Simulation summary

MACE-MPA-0 (machine-learned potential) run on Li₂BiNbO₆ [R3], (0001) plane strained biaxially by -1% finished: atomic volume = 11.5 A^3/atom
HSE06@PBE run on LaI₃ [P6₃/m] finished: computed minimum vertical band gap = 4.192 eV
GW (G₀W₀@PBE) run on GeSi3 [R3m] finished: computed energy band gap = 1.07 eV
GGA-PBE run on ScTaFe₃Pt₃ [P4̄m2], (001) plane strained biaxially by +2% finished: atomic volume = 14.9 A^3/atom
PBE+D3(BJ) run on Hf5S2Se8 [P-3m1], +3% biaxial strain in the (0001) plane finished: computed energy band gap = 0.50 eV [experimental value: unstrained HfS0.4Se1.6 (alloy, CdI2-type layered hexagonal, P-3m1): band gap 1.35 eV (300 K, optical absorption)]
DFT-LDA run on Zn₃WS₆ [Fm3̄m] (remark: doubtful) finished: average DOS within approximately ±0.2 eV of the Fermi level = 0.836 states/eV per atom
PBE+D3 run on NaCl finished: atomic volume = 22.7 A^3/atom [experimental value: volume 22.19 Å³/atom (diffraction)]
MACE-MPA-0 (machine-learned potential) run on MoGeSi [P4mm] (remark: without LO-TO splitting) finished: highest phonon wavenumber at q = 0 (without LO–TO splitting) = 385 cm^-1